[GW (G0W0@PBE)] MgGeN2 [R-3m], +1% uniaxial strain along [11-20]: calculated direct band gap = 4.085 eV; vs experiment: MgGeN2 (Pna21): band gap 4.28 eV (film, optical transmittance)
[TM] lithium indium oxide (LiInO2) [R-3m, no. 166]: calculated direct band gap = 2.603 eV
[DFT (LDA)] Y2O2ClBr [P4mm], on the lattice of La2O2ClBr: calculated direct band gap = 4.231 eV
[DFT (r2SCAN)] Al4BNP4 [R3m, no. 160]: calculated direct band gap = 0.918 eV
[hybrid DFT (HSE06)] YMoN3 [Cmcm, no. 63]: calculated direct band gap = 1.811 eV
[DFT-PBEsol] CaCdZnTe2Se [C2, no. 5]: calculated direct band gap = 1.137 eV
[hybrid DFT (HSE06)] Zn2CdHgS3Se [Pm], -1.2% biaxial strain in the (001) plane: calculated direct band gap = 1.533 eV, energy difference ΔE with respect to the unstrained lattice = 2.115 meV per atom, ⟨σ∥⟩ (tension positive) = -1.210 GPa
[DFT (LDA)] K2NiCl4 [P4/mmm], on the lattice of K2PtCl4: calculated direct band gap = 0.658 eV
[HISS] Pb3ZnS4 [P4/mmm, no. 123]: calculated direct band gap = 0.907 eV, harmonic average of the effective mass of holes over crystal directions = 0.161 m₀, VRH shear modulus G = 25.91 GPa, E_VRH = 66.46 GPa, stiffness matrix element C11 = 96.16 GPa, stiffness matrix element C12 = 49.40 GPa
[sX-LDA] chalcopyrite MgSiAs2 [I-42d], -2% biaxial strain in the (110) plane: calculated direct band gap = 1.378 eV; vs experiment: unstrained MgSiAs2 (I-42d): optical gap 1.83 eV (at an unstated temperature)
[hybrid DFT (HSE06)] AuBiOTe [Cmme, no. 67], at 4.5 GPa: calculated direct band gap = 0.432 eV
[PBE0] 3R-molybdenum disulfide, -1% strain applied along the [1-100] axis: calculated direct band gap = 3.078 eV